According to DFT-r2SCAN, Sc2MgPt4Al (P4/mmm) has a L* of 83, an a* (CIELAB colour) of 0.00, a CIELAB yellow-blue coordinate b* of 23 and a C* (CIELAB color) of 23. According to r2SCAN+rVV10 shifted to the HSE06 gap, Rb₂CuI₂Cl₂ (Cmce) has a long-wavelength index of refraction of 1.98, a high-frequency dielectric constant of 3.92, a real part of the complex refractive index at 589 nm of 2.08, a birefringence in the long-wavelength limit of 0.271, a double refraction for 589 nm light of 0.469 and an absorption threshold for vertical transitions at α = 1 μm⁻¹ of 1.97 eV. According to DFT-r2SCAN, BaSc₂(SeO₃)₄ (P1̄) has an effective hole mass at 26 degrees from the direction perpendicular to the a–c plane of 1.4 m₀, a m* of holes at 21° from the normal to (001) of 2.8 m₀ and an effective hole mass along a direction 34° from the a axis of 5.8 m₀. At the DFT-r2SCAN level, Rh₃Ir₅ (Pmm2) shows a closest Rh–Rh contact distance of 2.69 Å, a closest Ir–Ir contact distance of 2.70 Å and a NN Rh–Ir separation of 2.70 Å. According to DFT-r2SCAN, Pd2PtBi4 (R-3m) has a heat of formation of -0.2 eV/atom. At the DFT-r2SCAN level, YZr₆Sn₄ (R3̄m) shows a ρλ product along the least favorable axis of 39.0 ×10⁻¹⁶ Ω m². According to DFT-r2SCAN, BaZn2Sn2 (P4/nmm) has a ρλ product along the least favorable axis of 85.1 ×10⁻¹⁶ Ω m². According to r2SCAN+U, Na₂Cu₂Si₄O₁₁ (P1̄) has an avg. Bader vol. (Na) of 8.9 Å³, an avg. Bader vol. (Cu) of 11.1 Å³, an avg. Bader vol. (Si) of 2.8 Å³ and an avg. Bader vol. (O) of 16.6 Å³. According to DFT-r2SCAN, La₆CoSn₂S₁₄ (P3) has a NV (300 K) of 3.9e+20 cm^-3, a VB1–VB2 splitting in the spin channel of the VBM of 0.00 eV and a ΔE to VB top of opposite spin of 0.00 eV. At the DFT-r2SCAN level, Cu₂AgIn (Imm2) shows a closest Cu–Cu contact distance of 2.52 Å, a NN Cu–In separation of 2.73 Å and a NN Cu–Ag separation of 2.74 Å. According to r2SCAN+U, BaSrVF₆ (P3̄1c) has a calculated smallest direct gap of 2.08 eV. At the r2SCAN+rVV10 level, CaAg4Br8 (R-3m) shows a NN Ag–Br separation of 2.69 Å and a NN Ca–Br separation of 2.85 Å. At the DFT-r2SCAN level, AgTa(AsO₄)₂ (P3̄m1) shows a hole effective mass in the ab plane of 2.9 m₀ and a mh* (∥ c) of 10 m₀. At the r2SCAN+rVV10 level, BaO (Pm3̄n) shows a pressure coefficient of the band gap dE_g/dP of -63.3 meV/GPa, a calculated derivative of the band gap with respect to ln V of 2.85 eV, a calculated volume deformation potential of the minimum direct band gap of 2.85 eV and a bulk modulus B of 45.1 GPa. In experiments on BaO (Fm-3m), the bulk modulus is 72 GPa (powder). At the r2SCAN+U+rVV10 level, RbNiI₃ (P6₃/mmc) shows an energy above the convex hull of 26 meV atom⁻¹, a calculated density of 4.88 g/cm³ and a formation energy with SOC of -0.813 eV/atom. According to r2SCAN+rVV10, Ba₆Pt₂AuBr₃ (C2/m) has a heat of formation of -1.4 eV/atom.